Computed values

Q: What does PBE0 give for Ge2SeTe (R-3m)?
A: The calculated lowest direct band-gap energy E_dir is 0.882 eV.

Task: estimate the HSE06@PBE result for MgZnO2 (P3m1) (+1.5% biaxial strain in the (0001) plane).
Answer: calculated lowest direct band-gap energy E_dir 3.567 eV
Measurements on MgZnO2 (alloy, P63mc) find a band gap of 4.5 eV (film).

Q: What does PBE+D3(BJ) give for monoclinic GaSb3STe2Se3 (Cm)?
A: The calculated lowest direct band-gap energy E_dir is 0.478 eV.

Task: estimate the SCAN result for HgZnTe2 (P3m1) (remark: doubtful: the gap is so narrow that the bands may be crossed or inverted).
Answer: calculated lowest direct band-gap energy E_dir 0.077 eV

Q: What does HSEsol give for SnGeO4 (Cmmm) (+3% uniaxial strain along [001], other dimensions held)?
A: The calculated lowest direct band-gap energy E_dir is 2.255 eV.

Task: estimate the GW (G0W0 from PBE) result for cubic lanthanum aluminate (Pm-3m) (+3% uniaxial strain along [110]).
Answer: calculated lowest direct band-gap energy E_dir 4.453 eV
Measurements on unstrained LaAlO3 (perovskite, R-3c) find a band gap of 5.6 eV.

Q: What does HSEsol give for rutile (titanium dioxide)?
A: The calculated lowest direct band-gap energy E_dir is 3.215 eV.
As measured, it has a smallest direct gap of 3.2 eV (rutile).

Task: estimate the PBE0 result for cubic titanium orthosilicate (F-43m).
Answer: calculated lowest direct band-gap energy E_dir 6.667 eV

Q: What does HSE06@PBE give for hexagonal Ga2SeS (P-6m2)?
A: The calculated lowest direct band-gap energy E_dir is 1.877 eV.

Task: estimate the HSE06@PBE result for trigonal CdZn3Te4 (P3m1).
Answer: calculated lowest direct band-gap energy E_dir 1.536 eV

Q: What does HSE06@PBE give for orthorhombic Zr3GeO8 (Amm2)?
A: The calculated lowest direct band-gap energy E_dir is 4.297 eV.

Q: What does PBEsol give for rock-salt CaSe (Fm-3m) (+1.5% uniaxial strain along [110])?
A: The calculated lowest direct band-gap energy E_dir is 2.778 eV.
In the lab, unstrained CaSe (Fm-3m) shows a smallest direct gap of 4.9 eV.

Task: estimate the HSE06 result for trigonal ScGa5N6 (P3m1).
Answer: calculated lowest direct band-gap energy E_dir 3.535 eV

Task: estimate the HSE06@PBE result for tetragonal CdZnCl4 (I-4) (-1% biaxial strain in the (100) plane).
Answer: calculated lowest direct band-gap energy E_dir 5.001 eV

Task: estimate the HSE06@PBE result for hexagonal tin dioxide (P6222).
Answer: calculated lowest direct band-gap energy E_dir 3.742 eV
In the lab, SnO2 (tetragonal, P42/mnm) shows a band gap of 3.6 eV.

Q: What does LDA give for tetragonal lithium indium oxide (I41/amd) (+1.2% biaxial strain in the (001) plane)?
A: The calculated lowest direct band-gap energy E_dir is 2.466 eV.

Task: estimate the GW (G0W0 from PBE) result for cubic KNaGeF6 (F-43m) (-0.5% biaxial strain in the (001) plane).
Answer: calculated lowest direct band-gap energy E_dir 10.38 eV

Task: estimate the r²SCAN result for tetragonal Zn2TeS (P-4m2).
Answer: calculated lowest direct band-gap energy E_dir 1.463 eV

Q: What does PBE0+D3(BJ)-ATM give for orthorhombic Na4TiP2O9 (Cmme) (+6.75% shear strain between [010] and [100]) (remark: doubtful: the step to a band edge, which was taken from another method's bands, may not hold here)?
A: The calculated lowest direct band-gap energy E_dir is 5.364 eV.

Q: What does HSE06@PBE give for tetragonal lanthanum oxyfluoride (-2.4% uniaxial strain along [110])?
A: The calculated lowest direct band-gap energy E_dir is 7.070 eV.

Task: estimate the TPSS result for Pb2TiSnO6 (P4/mmm).
Answer: calculated lowest direct band-gap energy E_dir 2.264 eV

Q: What does HSE06@PBE give for CdI2-type tin diselenide (+2% uniaxial strain along [1-100])?
A: The calculated lowest direct band-gap energy E_dir is 1.233 eV.
Measurements on unstrained SnSe2 (P-3m1) find a smallest direct gap of 1.62 eV (optical measurement).

Task: estimate the PBE result for KSbS2 (C2/c) (+2.25% shear strain between [001] and [010]).
Answer: calculated lowest direct band-gap energy E_dir 1.677 eV
When unstrained KSbS2 (C2/c) is measured, the band gap is 1.67 eV (polycrystal, 300 K, database entry flagged as not calculated).

Q: What does PBE give for cubic Mg3ZnO4 (Pm-3m)?
A: The calculated lowest direct band-gap energy E_dir is 3.791 eV.